First-principles data

Crystal & Space group & Case & experiment & Method & Remark & Result \\
\hline
Ga₂NP & P3m1, No. 156 & - & - & PBE+rVV10L & - & calculated band gap 0.00 eV \\
Mo₅RuAl₂ & P-4m2, No. 115 & - & - & PBE & doubtful & density of states within about 0.2 eV of the Fermi level 0.590 states/eV per atom \\
GeVCSn & Pmm2, No. 25 & - & - & PBE & - & lowest optical phonon at the zone centre (negative if imaginary) -40.21 cm⁻¹ \\
CaIrS₂O & Cmcm, No. 63 & - & - & r2SCAN0 & - & calculated band gap 0.00 eV \\
Mn3SnN & R-3m & - & - & PBE & - & lattice constant a 5.556 Å; lattice constant c 7.071 Å; density 7.840 g/cm³; mean distance to the nearest neighbour 2.148 Å; shortest distance from N to its first shell of neighbours 1.990 Å; longest distance from N to its first shell of neighbours 1.990 Å \\
MgLaTl & P-62m & -1.6% uniaxial strain along [11-20] & unstrained MgLaTl (P-62m): volume = 28.07 Å³/atom (diffraction) & PET-OMAD-S (machine-learned potential) & - & volume 27.2 Å³/atom \\
SiO2 & P6222 & +2% biaxial strain in the (0001) plane & unstrained SiO2 (P6222): volume = 13.23 Å³/atom (diffraction) & PBEsol & - & volume 14.0 Å³/atom \\
ZnSnN2 & R-3m & - & - & MACE-MPA-0 (machine-learned potential) & - & energy of formation 0.27 eV/atom \\
Co₂Zn₂Ta₂O₉ & P-3c1, No. 165 & - & - & PBE+U & - & energy of formation -2.36 eV/atom \\
LiFe6Ge3Si & R3m & -1.2% uniaxial strain along [0001] & - & PBEsol & - & net moment 0.95 μB/atom \\
Hf2SSeTe2 & P3m1 & - & - & PBE & doubtful & density of states within about 0.2 eV of the Fermi level 0.346 states/eV per atom \\
Pb2ZrTiO6 & Pmm2 & +1% biaxial strain in the (001) plane, other dimensions held & - & PBE & - & calculated smallest direct gap 2.349 eV \\
BaCaOSe & P4/mmm, No. 123 & under an applied pressure of 1.5 GPa & - & LDA & - & mean electron mass 0.38 m_e \\
TiPtCuAl₃ & Amm2, No. 38 & under an applied pressure of 3 GPa & - & r²SCAN & - & volume 14.2 Å³/atom \\
WS₂ & P6₃/mmc, No. 194 & under an applied pressure of 1 GPa & WS2 (hexagonal, P63/mmc) at ambient pressure: density = 7.6 g/cm³ (298 K); WS2 (tungstenite, P63/mmc) at ambient pressure: a = 3.154, c = 12.362 Å & PBE+D3(BJ) & - & lattice constant a 3.145 Å; lattice constant c 11.98 Å; density 8.022 g/cm³; mean distance to the nearest neighbour 2.404 Å; shortest distance from W to its first shell of neighbours 2.404 Å; longest distance from W to its first shell of neighbours 2.404 Å \\
hcp Zn & - & uniaxial strain ε = +2% along [0001] & - & PBE+D3(BJ) & - & density of states within about 0.2 eV of the Fermi level 0.188 states/eV per atom; uniaxial stress, positive in tension 2.915 GPa \\
HfZrTi₂O₈ & P422, No. 89 & uniaxial strain ε = -3% along [110] & - & PBEsol & - & energy relative to the unstrained cell 5.711 meV/atom; uniaxial stress, positive in tension -5.725 GPa \\
wurtzite CdTe & P6₃mc, No. 186 & uniaxial strain ε = +1.5% along [1-100] & unstrained CdTe (F-43m): volume = 34.01 Å³/atom (diffraction) & PET-OMat-S+D3(BJ) (machine-learned potential) & - & volume 34.9 Å³/atom \\
HfSnSe4 & - & sheet & - & PBE & - & lattice constant a 3.753 Å; lattice constant b 6.774 Å; mean distance to the nearest neighbour 2.704 Å; height between the outermost atoms 3.192 Å; shortest distance from Se to its first shell of neighbours 2.688 Å; longest distance from Se to its first shell of neighbours 2.809 Å \\
ScAlN₂ & C2/m, No. 12 & - & - & PBE & - & static permittivity 22.1 \\
Sr₂InTaO₆ & C2/m, No. 12 & biaxially strained by +1% in the (100) plane & - & PBEsol & - & energy relative to the unstrained cell 2.400 meV/atom; mean in-plane stress, positive in tension 3.040 GPa \\
rutile RuO₂ & - & uniaxial strain ε = +1% along [001] & - & r²SCAN & - & lowest optical phonon at the zone centre (negative if imaginary) 187.1 cm⁻¹ \\
ScGaO₃ & R3c, No. 161 & uniaxial strain ε = -1% along [0001] & - & PBEsol & - & mean transverse strain 0.233 % \\
Ga7AlP8 & P3m1 & -3% biaxial strain in the (0001) plane, other dimensions held & - & HSE06@PBE & - & calculated smallest direct gap 2.732 eV \\